LiNbO₂ (space group #194), +2% (101̄0) biaxial strain
functional: PBEsol
lowest optical phonon at the zone centre (negative if imaginary): 58.63 cm⁻¹
mean electronic relative permittivity: 8.539
long-wavelength refractive index (mean over directions): 2.922

Sc3Ir2In (space group P4/mmm)
functional: LAK
volume: 19.4 Å³/atom

HfSn₂S₂Se₄ (space group #156)
functional: rVV10
bulk modulus: 36 GPa

Sr₃AsCl₃ (space group #221)
functional: N12
lowest optical phonon at the zone centre (negative if imaginary): 62.86 cm⁻¹
mean electronic relative permittivity: 4.273
long-wavelength refractive index (mean over directions): 2.067
birefringence (extraordinary less ordinary index): 0.000

PbCdSn2Se4 (space group P2/m)
functional: r2SCAN
remark: without LO-TO splitting
highest zone-center phonon: 154 cm-1

BeZn5S4Te2 (space group P3m1)
functional: PBEsol
bulk modulus: 68 GPa

Ba₂IrZnN (space group #123)
functional: HSE06
volume: 25.4 Å³/atom

BaMnFeP2 (space group I-4m2)
functional: rev-vdW-DF2
remark: doubtful
magnetic moment: 0.21 μB/atom

Nb₃B₄ (space group #71), -1.6% (100) biaxial strain
functional: PBEsol
lowest optical phonon at the zone centre (negative if imaginary): 202.1 cm⁻¹

Ca3BiBrCl2 (space group P4/mmm)
functional: GAM
bulk modulus: 28 GPa

HfNbAg (space group P4/nmm)
functional: r2SCAN
remark: without LO-TO splitting
highest zone-center phonon: 232 cm-1

TiNb₂Ru₃ (space group #123)
functional: r²SCAN+SOC
density of states within about 0.2 eV of the Fermi level: 0.932 states/eV per atom

GaAl3N4 (space group P3m1), +1.2% uniaxial strain along [0001]
functional: PBEsol
remark: without LO-TO splitting
highest zone-center phonon: 797 cm-1

BeHgZn₃S₅ (space group #160)
functional: r2SCAN
formation energy: -0.82 eV/atom

CrTiSi₃C₅ (space group #156)
functional: r²SCAN+SOC
largest spin moment on one atom: 2.177 μB
largest orbital moment on one atom, in size: 0.016 μB

YSc2InN4 (space group Pmmm), +0.75% biaxial strain in the (010) plane
functional: PBEsol
volume: 12.5 Å³/atom

MgAl₂Se₄ (space group #82)
functional: PBEsol
elastic constant C13: 31.00 GPa
elastic constant C33: 49.44 GPa
elastic constant C44: 29.58 GPa
Poisson's ratio (Hill average): 0.276
longitudinal speed of sound in a polycrystal: 4.027 km/s
transverse speed of sound in a polycrystal: 2.241 km/s

MoPd5 (space group P-62m)
functional: OFR2
theoretical band gap: 0.00 eV

Y₂Ir₂Cu (space group #71), -3% axial strain in the [010] direction
functional: PBEsol
volume: 18.9 Å³/atom

SrPbAlTaO₆ (space group #216)
functional: SevenNet-l3i5 (machine-learned potential)
remark: doubtful: the cell and its end members may not have kept one structure
energy of mixing from Sr2AlTaO6 and Pb2AlTaO6 in the Fm-3m structure: 1.870 meV/atom

YRu₂Ga₂B (space group #123)
functional: SevenNet-l3i5 (machine-learned potential)
remark: without LO-TO splitting
highest zone-center phonon: 393 cm-1

GeSbTe3 (space group R3m)
functional: r²SCAN+rVV10
density of states within about 0.2 eV of the Fermi level: 0.462 states/eV per atom

RbVF₃ (space group #221)
functional: MS-PBEl
volume: 15.3 Å³/atom
expt.: volume = 14.63 Å³/atom (diffraction)

SrCoF₆ (space group #166)
functional: r²SCAN+rVV10
formation energy: -2.81 eV/atom